DFT results

When Sr3MgTa2O9 in P-3m1 is calculated with r2SCAN, the calculated band-gap energy is 3.87 eV.
Experiment gives ZnTe (F-43m) a volume of 28.22 Å³/atom (diffraction). We ran r²SCAN+rVV10 on zinc telluride (ZnTe) in Cmcm, orthorhombic and found that its volume is 24.3 Å³ per atom.